r2SCAN meta-GGA gives Pt4TiNa3 [I-43m] a ρ of 11.58 g/cm3, a formation energy ΔEcp relative to the most competing phases of 350 meV per atom, a cohesive energy of 4.02 eV atom⁻¹ and a Fermi-level density of states of 0.40 per eV per atom. r²SCAN+rVV10 gives GaSeBr [P3m1] a magnetization M of 0.00 Bohr magnetons per atom. r2SCAN meta-GGA gives GaRhMnLi [F-43m] a magnetization M of 0.00 Bohr magnetons per atom. r2SCAN meta-GGA gives CaNiRu2B2 [Imma] a magnetization M of 0.00 Bohr magnetons per atom. r2SCAN meta-GGA predicts that magnesium heptaboride (MgB7) [Imma] has a ρ of 2.64 g/cm3, a formation energy ΔEcp relative to the most competing phases of -30 meV per atom and a cohesive energy of 5.79 eV atom⁻¹. Measurements on MgB7 (Imma) find a density of 2.59 g/cm³ (MgAlB14 type, powder). HSE06 hybrid DFT predicts that YBi2O4Br [P4/mmm] has a calculated band gap of 2.29 eV. HSE06 hybrid DFT predicts that Al3BC2 [P-3m1] has a calculated direct gap Eg^dir of 2.35 eV, a ρ of 2.75 g/cm3 and a formation energy ΔEcp relative to the most competing phases of 13 meV per atom. r2SCAN meta-GGA predicts that LiFe(PO4)F [P-1] has an atomic volume of 10.8 Å³/atom. r²SCAN+U gives sodium nickelate (NaNiO2) [P21/c] (remark: the magnetic order is undecided) a magnetization M of 0.00 Bohr magnetons per atom. r2SCAN meta-GGA gives GaBeHf [P63/mmc] a bulk modulus K of 136 GPa. DFT (PBE) gives strontium iron arsenide (SrFe2As2) [I4/mmm] a largest atomic magnetic moment of 1.86 μB, a μ0M of 0.00 T, an absolute spin polarisation at the Fermi level of 0.0 % and an E(lowest non-FM order) − E(FM) of -63 meV per magnetic atom. Measurements on SrFe2As2 (I4/mmm) find an ordered moment of 0.94 μB (for Fe). r²SCAN+D4 gives H2Cl2O5 [P1] a calculated band gap of 3.98 eV. DFT (PBE) predicts that Ni3YSi2 [P6/mmm] has an atomic volume of 14.1 Å³/atom. r2SCAN meta-GGA predicts that BeCr5B4 [P4/m] has a ρ of 6.12 g/cm3, a formation energy ΔEcp relative to the most competing phases of 14 meV per atom, a cohesive energy of 4.96 eV atom⁻¹ and a Fermi-level density of states of 0.26 per eV per atom. r2SCAN meta-GGA predicts that Sc3AsSe3 [Pm-3m] has a magnetization M of 0.00 Bohr magnetons per atom. r²SCAN+rVV10 gives pre-perovskite PbTiO3 [I4/m] a magnetization M of 0.00 Bohr magnetons per atom. r2SCAN meta-GGA predicts that CaFeC2O6 [R-3] has a ΔEf of -1.93 eV atom⁻¹. r²SCAN+U predicts that VCrLiO4F [P-1] has a ΔEf of -2.54 eV atom⁻¹. r²SCAN+rVV10 gives InMnMgTe3 [P3m1] a ρ of 4.82 g/cm3, a formation energy ΔEcp relative to the most competing phases of 43 meV per atom and a cohesive energy of 3.20 eV atom⁻¹. r²SCANh predicts that double perovskite barium indium niobate has an atomic volume of 14.2 Å³/atom. r2SCAN meta-GGA gives RbBiClF6 [Cm] a magnetization M of 0.00 Bohr magnetons per atom. r2SCAN meta-GGA gives InNa5S4 [I222] an atomic volume of 24.9 Å³/atom. HSE06 hybrid DFT gives LiCsCl2 [P4/nmm] a calculated band gap of 6.64 eV. r2SCAN meta-GGA predicts that Sn2YbEuLi4 [P4/mmm] has a modulus of elasticity in shear of 30.4 GPa and a modulus of elasticity in tension of 72 GPa. r²SCAN+U predicts that MnCa2TeO6 [Fm-3m] has a magnetization M of 0.00 Bohr magnetons per atom. HSEsol predicts that ZrCs2Te3 [Cmcm] has a calculated direct gap Eg^dir of 1.31 eV, a ρ of 4.66 g/cm3 and a formation energy ΔEcp relative to the most competing phases of 11 meV per atom. DFT (PBE) gives LaNiIn4 [Cmcm] an atomic volume of 23.6 Å³/atom. Experiment gives LaNiIn4 (Cmcm) a volume of 22.78 Å³/atom (diffraction). r²SCAN+rVV10 gives KAs [P212121] a modulus of elasticity in shear of 9 GPa and a modulus of elasticity in tension of 25 GPa. DFT (PBE) gives antiperovskite Fe3RhN [Pm-3m] a ρ of 8.36 g/cm3, a formation energy ΔEcp relative to the most competing phases of 14 meV per atom, a cohesive energy of 5.21 eV atom⁻¹ and a Fermi-level density of states of 0.86 per eV per atom. BEEF-vdW gives FeO2H2F [C2] a largest atomic magnetic moment of 3.77 μB, a μ0M of 0.00 T and an E(lowest non-FM order) − E(FM) of -262 meV per magnetic atom. r2SCAN meta-GGA predicts that Fe4H [I-42m] has a magnetization M of 2.03 Bohr magnetons per atom. r2SCAN meta-GGA predicts that La2H5 [I41/amd] has a magnetization M of 0.00 Bohr magnetons per atom.